Simulation summary

Formula; Symmetry; Case; Method; Remark; Result; measured
BiSbSTe2; Cm, No. 8; -; r²SCAN; -; mean distance from S to its 3 nearest neighbours 2.848 Å; -
tetrataenite (NiFe); -; -; rev-vdW-DF2; -; net moment 1.54 μB per atom; NiFe (alloy, Fm-3m): saturation moment per atom = 1.64 μB (magnetic induction)
ordered Sn0.75Ge0.25O2; Immm, No. 71; neutral hydrogen interstitial (H_i), 24-atom simulation cell, with respect to the elemental phases; PBE; -; defect formation energy 0.52 eV; -
ZrPtGe2; Pmn21; -; PET-MAD-S 1.6 (machine-learned potential); -; volume 18.0 Å³ per atom; -
SnSi2N4; Pm, No. 6; -; r²SCAN; -; mean distance from Si to its 4 nearest neighbours 1.775 Å; -
Ni4Mn4Co4CuFe3; I4mm, No. 107; -; PBEsol; -; net moment 1.95 μB per atom; -
TiSi (titanium monosilicide); -; (001)-oriented film, thickness of about 10 Å, with substitution of the outermost Si by Cu; PBE; doubtful; work function 3.88 eV; -
Li2MnO2; P-3m1; (0001) surface, 5.2 Å film; PW91; -; electron affinity 0.90 eV; -
GeSSe; -; ultrathin sheet; HSE06; -; "calculated widest gap near the Fermi level 0.785 eV; calculated gap between filled and empty levels 0.785 eV"; -
MoWSe3Te; P3m1; As substituting for Se (site 4 of 6), 1 in 18; PBE+D3(BJ); -; "lattice constant a 3.333 Å; lattice constant c 25.76 Å; mean distance from the doped site to its 3 nearest neighbours 2.526 Å; change in volume per atom -0.420 %"; -
Re2YGeC; Cmcm, No. 63; -; PET-OMat-S (machine-learned potential); -; energy of formation -0.30 eV per atom; -
ordered Ge0.5Si0.5O2; C2221, No. 20; (110) surface plane, slab thickness = 5.1 Å; PBE; -; "mean distance to the nearest neighbour 1.669 Å; distance between the film's outermost nuclei 2.392 Å; shortest distance between two atoms 1.634 Å"; -
AlGa2As2Sb; P1, No. 1; neutral gallium vacancy (V_Ga) (site 3 of 4), 24-atom simulation cell, with respect to the elemental phases; PBEsol; doubtful: it includes the strain energy of another functional's geometry; defect formation energy 3.01 eV; -
Mg3ZnO4; P3m1; (11-20) surface, 4.8 Å film; revPBE; doubtful: it includes the strain energy of another functional's geometry; surface energy 1.29 J/m²; -
AlIn2Sb3; P3m1, No. 156; (11-20) surface plane, slab thickness = 9.1 Å; PBEsol; -; electron affinity 3.97 eV; -
Ga5InTe6; Cm, No. 8; ultrathin sheet, 2 monolayers; optB88-vdW; -; calculated band gap 1.25 eV; -
ordered Sn0.5Si0.5O2; Cmmm, No. 65; (010) surface plane, slab thickness = 6.5 Å; r²SCAN; -; electron affinity 5.87 eV; -
SnHfSeS3; C2/m, No. 12; -; HSE06; doubtful: it includes the strain energy of another functional's geometry; energy of mixing from Sn2SeS3 and Hf2SeS3 in the P-3m1 structure 44.76 meV/atom; -
ordered Hf0.5Zr0.5Si2; Pmma, No. 51; (100) surface plane, slab thickness = 5.5 Å; PBE; -; surface energy 1.62 J/m²; -
WSeTe; P-6m2, No. 187; antimony incorporated on the selenium sublattice (Sb_Se), sublattice concentration 1/8; PBE; doubtful: it includes the strain energy of another functional's geometry; substitution energy 1.94 eV; -
Re2Sn2AsS7; Cm, No. 8; intermediate defect pair; PET-OMat-S (machine-learned potential); doubtful: it includes the strain energy of another functional's geometry; interaction energy of the pair (negative for attraction) 0.159 eV; -
Ag2Sc; I4/mmm, No. 139; (100) surface plane, slab thickness = 7.1 Å; PBEsol; -; density of states within about 0.2 eV of the Fermi level 0.796 states/eV per atom; -
ordered Sn0.125Ge0.125Si0.75O2; C2/m, No. 12; -; SevenNet-0 (machine-learned potential); -; volume 8.8 Å³ per atom; -
Sn8AuNi; C222, No. 21; (010) surface plane, slab thickness = 5.7 Å; r²SCAN; doubtful: the k-mesh, or the interpolation on it, may be too coarse; work function 4.26 eV; -